Calculated properties

Li4SnS4 in I-42m was studied in DFT-PBEsol (remark: doubtful), where its hole eff. mass (directional harmonic avg.) equals 0.750 m_0.
Within DFT-HSE06, K4Ag3AuZr2S8 in C2 (uniaxial [001] strain of +1.6%) (remark: doubtful) is found to have a hole eff. mass (directional harmonic avg.) of 0.746 m_0.
COSe in R3m was studied in rev-vdW-DF2, where its hole eff. mass (directional harmonic avg.) equals 2.288 m_0.
Within HSEsol, C3H6N8 in P-1 (pressure: 0.5 GPa) (remark: doubtful) is found to have a hole eff. mass (directional harmonic avg.) of 2.490 m_0.
Within DFT-PBEsol, Ba2BiTaO6 in C2/m (-1.5% uniaxial strain along [010]) (remark: doubtful) is found to have a hole eff. mass (directional harmonic avg.) of 0.422 m_0.
Pb3F4Br2 in P-3m1 was studied in DFT-r2SCAN (remark: doubtful: two programs disagree under PBEsol), where its hole eff. mass (directional harmonic avg.) equals 4.018 m_0 and its Poisson's ratio (Voigt–Reuss–Hill average) equals 0.309.
paraelectric thiourea (thiocarbamide) was studied in OFR2, where its hole eff. mass (directional harmonic avg.) equals 1.435 m_0.
Within DFT-PBEsol, CaB2Se4 in I4/m is found to have a hole eff. mass (directional harmonic avg.) of 0.693 m_0, a G_VRH of 12.97 GPa, a VRH Young's modulus of 34.02 GPa, a C11 of 55.68 GPa and a C12 of 18.91 GPa.
CsRb3P2Br10 in Pmm2 (pressure: 1 GPa) was studied in optB88-vdW, where its hole eff. mass (directional harmonic avg.) equals 1.672 m_0.
Na2TeF6 in P-31m (P-31m-ordered, unlike-pair fraction 33%) was studied in DFT-PBEsol (remark: doubtful), where its hole eff. mass (directional harmonic avg.) equals 5.862 m_0.
SnHgS2 in P3m1 (pressure: 2 GPa) was studied in DFT-PBEsol (remark: doubtful: the gap is so narrow that the bands may be inverted), where its hole eff. mass (directional harmonic avg.) equals 0.492 m_0.
Within LDA+SOC, tetrachloromethane (CCl4) in I-42m (remark: doubtful) is found to have a hole eff. mass (directional harmonic avg.) of 3.102 m_0.
Al2Te2S3 in C2/m was studied in TASK (remark: doubtful), where its hole eff. mass (directional harmonic avg.) equals 0.310 m_0.
Within DFT-PBEsol, Ca3Ga3Si2SbO14 in P321 ((0001) biaxial strain, ε∥ = +3%, ε⊥ = 0) (remark: doubtful) is found to have a hole eff. mass (directional harmonic avg.) of 3.663 m_0.
Within HLE17, CaBi2O6 in P-31m (remark: doubtful) is found to have a hole eff. mass (directional harmonic avg.) of 4.370 m_0.
Within rVV10, Si2H8N2 in P21/c (at 2 GPa) (remark: doubtful) is found to have a hole eff. mass (directional harmonic avg.) of 2.034 m_0.
Within DFT-r2SCAN, potassium manganese trichloride (KMnCl3) in Pm-3m ((111) biaxial strain, ε∥ = -3%, ε⊥ = 0) (remark: doubtful) is found to have a hole eff. mass (directional harmonic avg.) of 1.125 m_0.
strontium hexafluorogermanate (SrGeF6) in Fm-3m was studied in DFT-PBEsol (remark: doubtful), where its hole eff. mass (directional harmonic avg.) equals 6.216 m_0.
KTlI2 in R-3m (pressure: 8 GPa) was studied in DFT-PBEsol, where its hole eff. mass (directional harmonic avg.) equals 0.482 m_0.
Within MS1, B2S2O9 in C2 (pressure: 6 GPa) is found to have a hole eff. mass (directional harmonic avg.) of 2.329 m_0.
Within EV93, BaCa3Se4 in Imma is found to have a hole eff. mass (directional harmonic avg.) of 0.533 m_0.
Ca3Al3Sn2NbO14 in P321 was studied in DFT-PBEsol (remark: doubtful: two programs disagree under PBEsol), where its hole eff. mass (directional harmonic avg.) equals 2.380 m_0, its C11 equals 85.73 GPa and its C12 equals 122.8 GPa.
Within DFT-r2SCAN, thallium gallium ditelluride (TlGaTe2) in Ama2 (constrained to the CsGaTe2 lattice) is found to have a hole eff. mass (directional harmonic avg.) of 0.737 m_0. As measured, unstrained TlGaTe2 (I4/mcm) has a hole mass of 0.73 m_e (Hall effect analysis).
K2CAs2 in C2/m was studied in optB86b-vdW, where its hole eff. mass (directional harmonic avg.) equals 1.025 m_0.
MgCd2Hg2S5 in R3m (at 6 GPa) was studied in DFT-PBEsol, where its hole eff. mass (directional harmonic avg.) equals 0.220 m_0.
Within N12, coesite (silicon dioxide) (biaxially strained by -0.8% in the (010) plane) is found to have a hole eff. mass (directional harmonic avg.) of 3.971 m_0.
C7H8N4S in P2_1 was studied in rVV10, where its hole eff. mass (directional harmonic avg.) equals 3.685 m_0, its G_VRH equals 5.82 GPa, its VRH Young's modulus equals 15.33 GPa and its Poisson's ratio (Voigt–Reuss–Hill average) equals 0.318.
Within r2SCAN+D4, Ba4Bi2S in I4/mmm is found to have a hole eff. mass (directional harmonic avg.) of 0.549 m_0.
Within TASK, HgZn3S4 in P3m1 (biaxially strained by -1% in the (0001) plane) is found to have a hole eff. mass (directional harmonic avg.) of 0.630 m_0.
Within DFT-PBEsol, MgCd2Zn2O5 in C222_1 (remark: doubtful) is found to have a hole eff. mass (directional harmonic avg.) of 1.639 m_0.
Within r2SCAN+rVV10, RbKSrCr2O8 in R3m (biaxially strained by +3% in the (0001) plane) (remark: doubtful) is found to have a hole eff. mass (directional harmonic avg.) of 3.079 m_0.
Ti4Rh4Sb3As in P-43m was studied in DFT-r2SCAN, where its hole eff. mass (directional harmonic avg.) equals 0.617 m_0.